First-principles data

crystal  space group  case  experiment  method  remark  result
Cd₃HgS₂Se₂  R3m, #160  -  -  HSE06  -  calculated smallest direct gap 1.114 eV
La₂SbTe₃  P4/nmm, #129  (100) facet, 8.8 Å film  -  HSE06  -  calculated smallest direct gap 0.630 eV
Cl₆HfRb₂  R3̄, #148  (0001) facet, 11.6 Å film  -  HSE06  -  calculated smallest direct gap 5.559 eV
wurtzite-derived Mg₂N₃Sb  Cmc2₁, #36  (110) facet, 15.4 Å film  -  HISS+SOC  -  calculated smallest direct gap 3.080 eV
Ca4BiTe2Br  I4/mmm  (100) surface, 6.3 Å film  -  HSE06  -  calculated smallest direct gap 2.287 eV
La₂O₅Sr₂  Cmce, #64  -  -  r2SCAN+D3(BJ)-ATM  -  calculated smallest direct gap 3.929 eV
AlCuSeTe  Cc, #9  -  -  HSE06  -  calculated smallest direct gap 2.181 eV; hole mass (harmonic mean over directions) 0.358 m_e
CdSeTeZn  Cc, #9  (010) facet, 4.3 Å film  -  GW (G0W0 from r2SCAN)  -  calculated smallest direct gap 4.234 eV
AlGa₄InSb₆  Cm, #8  -  -  HSE06  -  calculated smallest direct gap 0.842 eV
Na₂PtS₂  Immm, #71  (010) facet, 9.9 Å film  -  r2SCAN  doubtful: the gap is so narrow that the bands may be crossed or inverted  calculated smallest direct gap 0.631 eV
MgO₃Zn₂  P3̄m1, #164  (101̄0) facet, 7.8 Å film  MgO3Zn2 (alloy, P63mc): band gap 3.99 eV (film, optical transmission)  HSE12s  -  calculated smallest direct gap 2.760 eV
GeHgS  -  (112̄0)-cut slab, about 9 Å thick, with Sn for the outermost Ge  -  SOGGA  -  calculated smallest direct gap 0.946 eV
FrLiMgTe₂  I4̄m2, #119  -  -  HSE06  -  calculated smallest direct gap 3.081 eV; hole mass (harmonic mean over directions) 0.643 m_e
BeHgMgS₃  P3m1, #156  -  -  HSE06@PBE  -  calculated smallest direct gap 2.258 eV
MgCd2Se2Te  P3m1  (11-20) surface, 4.4 Å film  -  HSE06  -  calculated smallest direct gap 3.147 eV
In2TeSe  P-3m1  -  -  GW (G0W0 from r2SCAN)  -  calculated smallest direct gap 1.143 eV
CdTe₄Zn₃  Cm, #8  (010) facet, 4.4 Å film  -  HSE06  -  calculated smallest direct gap 3.079 eV
MgAgCl3  P21/m  (001) surface, 17.7 Å film  -  HISS  -  calculated smallest direct gap 4.656 eV
GeSi  P4₁22, #91  (001) facet, 6.9 Å film, hydrogen-capped  -  LDA  -  calculated smallest direct gap 1.883 eV
Cd₂O₄Sn  Pbam, #55  (110) facet, 9.7 Å film  -  r2SCAN  -  calculated smallest direct gap 0.341 eV
Cs₂PdTe₂  Immm, #71  (100) facet, 4.1 Å film  -  HISS  -  calculated smallest direct gap 1.487 eV
ClRhTe  C2/m, #12  -  band gap 0.7 eV (295 K, transmission EELS excitation onset)  r2SCAN+rVV10  -  calculated smallest direct gap 0.952 eV
CGe₂Si₅  Cm, #8  (010) facet, 5.5 Å film  -  HSE06  doubtful: the cells may differ in a second way, such as a distortion that only some of them made, so their differences needn't come from the stated change  calculated smallest direct gap 0.483 eV
InPoRb  Cmcm, #63  (001) facet, 8.3 Å film  -  HSE06  -  calculated smallest direct gap 1.242 eV